First-principles data

GFN1-xTB (tight binding) run on monoclinic WSSe (No. 8) finished: volume = 18 Å^3/atom
PBE+D3(BJ) run on trigonal ordered W₀.₅Mo₀.₅STe₀.₅Se₀.₅ (No. 156), 1:1 superlattice finished: volume = 19 Å^3/atom
PBE run on NiPdGe2 (P21/m), 1 + 1 superlattice finished: volume = 15 Å^3/atom
PBE run on SnPbSeTe (P4/mmm) finished: volume = 32 Å^3/atom
PBE run on rhombohedral ordered KTa₀.₅Nb₀.₅O₃ (No. 166), 2:2 superlattice finished: volume = 13 Å^3/atom
SevenNet-l3i5+D3(BJ) (machine-learned potential) run on Zr2SSe3 (P3m1) finished: volume = 24 Å^3/atom
SevenNet-l3i5 (machine-learned potential) run on monoclinic lanthanum scandium tantalum oxide LaScTa₂O₈ (No. 8) finished: volume = 14 Å^3/atom
PET-OMat-S (machine-learned potential) run on tetragonal Fe-Ni compound Fe₃Ni (No. 123) finished: volume = 12 Å^3/atom
PET-MAD-S 1.6 (machine-learned potential) run on cubic ordered Nb₃Al₀.₅Ga₀.₅ (No. 200), 1:1 superlattice finished: volume = 17 Å^3/atom
PBEsol run on tetragonal ordered SrZr₀.₅Ti₀.₅O₃ (No. 123), 2:2 superlattice finished: volume = 13 Å^3/atom
SevenNet-0 (machine-learned potential) run on tetragonal cobalt nickel silicide CoNiSi₄ (No. 129), 2:2 superlattice finished: volume = 13 Å^3/atom
PBEsol run on trigonal titanium tantalum niobium carbide TiTaNbC₃ (No. 156) finished: volume = 11 Å^3/atom
PBE run on cubic perovskite BaGeO3 (Pm-3m) finished: volume = 13 Å^3/atom
WC run on Cu2AgIn (P4/mmm) finished: volume = 15 Å^3/atom
PBE run on MgGeAsP (P-4), 2 + 2 superlattice finished: volume = 24 Å^3/atom
RPBE run on hcp Pd finished: volume = 16 Å^3/atom [measured: Pd (Fm-3m): volume = 14.71 Å³/atom (diffraction)]